1. half-Heusler BiFeNb: BLYP volume 20 Å³/atom
2. Ta5Nb in P2/m: PET-MAD-S 1.6 (machine-learned potential) volume 18 Å³/atom
3. Cr3CN2 in Immm: PET-OMat-S (machine-learned potential) volume 9 Å³/atom
4. MnFePtNi in Pmmm: PBE volume 13 Å³/atom
5. InGa2N3 in P3m1, -1% biaxial strain in the (0001) plane: PET-OMat-S (machine-learned potential) volume 13 Å³/atom
6. In2AuLiSe4 in I-4, tetragonal: PBEsol volume 26 Å³/atom
7. NbScS4 in P2/m, monoclinic: PBE+D3(BJ) volume 20 Å³/atom
8. PbAlIn2Sr2 in P3m1, trigonal: PET-MAD-S 1.6 (machine-learned potential) (remark: doubtful: it relaxed to a cell whose proportions differ from the given one's by over 8%) volume 31 Å³/atom
9. ordered GaAs0.5Sb0.5 in Pmm2, orthorhombic, -1.2% isotropic strain within the (100) plane: MACE-MPA-0 (machine-learned potential) volume 26 Å³/atom
10. YAg2PS4 in C2/m, monoclinic: PBEsol volume 18 Å³/atom
11. V2STe2 in P3m1, -1.2% biaxial strain in the (0001) plane: MACE-MPA-0 (machine-learned potential) volume 24 Å³/atom
12. Mn3Sr2BaO9 in P-3m1, trigonal: PET-OMat-S (machine-learned potential) (remark: not the ground state) volume 12 Å³/atom
13. ZnCoTe2 in P-4m2, tetragonal: CHGNet 0.3.0+D3(BJ) (machine-learned potential) volume 24 Å³/atom
14. GaInPSb in Pm, monoclinic: PET-OMat-S (machine-learned potential) volume 28 Å³/atom
15. Ir2VRuSi8 in P2/m, monoclinic, 2.5 GPa: optB88-vdW volume 15 Å³/atom
16. ordered Sc0.6In0.4N in R-3m, rhombohedral, -0.75% isotropic strain within the (0001) plane: PBE volume 12 Å³/atom
17. AlY2ScO6 in P-6m2, hexagonal: PBE volume 13 Å³/atom
18. NbTaCN in R-3m, rhombohedral, R-3m ordered phase, 12% dissimilar pairs: PET-MAD-S 1.6 (machine-learned potential) volume 11 Å³/atom
19. FeCoNi2 in Pmm2: MEAM (force field) volume 11 Å³/atom
20. Co2Fe2SmB in Cmm2, orthorhombic: PBE volume 13 Å³/atom
21. wurtzite AlN in P63mc: PBE volume 11 Å³/atom; vs measured: volume = 10.43 Å³/atom (diffraction)
22. YLa3O6 in Pm, monoclinic: PBEsol volume 15 Å³/atom
23. HgHf2N2 in P4mm, tetragonal: PBE volume 19 Å³/atom
24. InScO3 in P63/mmc, hexagonal, -1.5% isotropic strain within the (10-10) plane: PBEsol volume 13 Å³/atom